Calculated properties

PBEsol predicts that a (11-20)-oriented AgInSSe surface [R3m] (film 7.7 angstroms in thickness) has a VBM depth below vacuum of 5.5 eV. PBE predicts that a (0 0 1)-oriented Si surface [C2/m] (slab thickness 17.4 Å, H-passivated) has a VBM depth below vacuum of 4.9 eV. r²SCAN predicts that a (0 0 1)-oriented rock-salt PbS surface (film 15.0 angstroms in thickness) has a VBM depth below vacuum of 4.4 eV. As measured, PbS (Fm-3m) has an ionisation energy of 5 eV (photoemission threshold). RPBE gives a (11-20) slab of magnesium zinc selenide MgZnSe2 [R3m] (film 6.1 angstroms in thickness) a VBM depth below vacuum of 5.7 eV. r²SCAN gives a (1 0 0) slab of cassiterite (SnO2) (film 12.1 angstroms in thickness) a VBM depth below vacuum of 8.5 eV. In the lab, SnO2 (P42/mnm) shows an ionisation energy of 7.9 eV (valence band maximum relative to vacuum). PBE predicts that a (11-20)-oriented layered LiMoO2 surface [R-3m] (film 5.5 angstroms in thickness) has a VBM depth below vacuum of 3.1 eV. PBEsol gives a (0 0 1) slab of barium lanthanum hafnium oxide BaLa2HfO6 [P2_1/c] (film 13.1 angstroms in thickness) a VBM depth below vacuum of 3.9 eV. HSE06@PBE predicts that a (0 1 0) slab of lithium carbide LiC [Immm] (film 12.1 angstroms in thickness) has a VBM depth below vacuum of 7.2 eV. WC predicts that a (0 0 1)-oriented rock-salt PbTe surface (film 12.9 angstroms in thickness) has a VBM depth below vacuum of 4.5 eV. Measurements on PbTe (Fm-3m) find an ionisation energy of 5 eV (photoemission threshold). PBE+D3(BJ) predicts that a sheet of Pt2SSe2Te (remark: doubtful) has a VBM depth below vacuum of 5.0 eV. PBE0@PBE gives a (11-20) thin film of indium nitride InN (around 7 angstroms thick, outermost indium swapped out for gallium) a VBM depth below vacuum of 6.9 eV. LDA predicts that a (0 1 0) slab of yttrium scandium indium nitride YScInN3 [Imm2] (film 4.7 angstroms in thickness) has a VBM depth below vacuum of 3.9 eV. PBE predicts that a (1 1 1)-oriented vacancy-ordered double perovskite Rb2TiCl6 surface [Fm-3m] (film 5.9 angstroms in thickness) has a VBM depth below vacuum of 6.8 eV. r²SCAN gives a 2D sheet of Hf4Zr2Se7S5 a VBM depth below vacuum of 6.1 eV. LDA gives a 2D sheet of rhombohedral MoS2 (layer number N = 1) a VBM depth below vacuum of 6.2 eV. In the lab, MoS2 (2H monolayer, P63/mmc) shows an ionisation energy of 6.02 eV (monolayer, UPS). RPBE+D3 gives a 2D sheet of In2SeS [R3m] (layer number N = 1) (remark: doubtful) a VBM depth below vacuum of 6.1 eV. r²SCAN predicts that a (1 1 0) slab of niningerite (MgS) (film 20.1 angstroms in thickness) has a VBM depth below vacuum of 5.2 eV. PBE+D3(BJ) gives a (1 0 0) slab of gallium aluminum antimonide GaAl4Sb5 [Imm2] (film 8.7 angstroms in thickness) a VBM depth below vacuum of 4.6 eV. PBEsol predicts that a (0001) slab of indium copper oxide InCu3O2 [R-3m] (film 6.5 angstroms in thickness) has a VBM depth below vacuum of 4.8 eV. PBEsol gives a (1 0 0)-oriented GeSiO4 surface [Pmn2_1] (film 8.3 angstroms in thickness) a VBM depth below vacuum of 6.9 eV. HSE06@PBE predicts that a (1 0 0) slab of magnesium zinc oxide Mg4Zn3O7 [C2/m] (film 9.5 angstroms in thickness) has a VBM depth below vacuum of 5.7 eV. PBE gives a (001) thin film of indium tantalum oxide InTaO4 (around 8 angstroms thick, outermost oxygen swapped out for tellurium) a VBM depth below vacuum of 4.7 eV. r²SCAN gives a (11-20) slab of gallium aluminum phosphide Ga3Al2P5 [R3m] (film 3.9 angstroms in thickness) a VBM depth below vacuum of 6.0 eV. r²SCAN predicts that a (0 1 0)-oriented orthorhombic Ag2SO4 surface (film 5.7 angstroms in thickness) has a VBM depth below vacuum of 6.6 eV.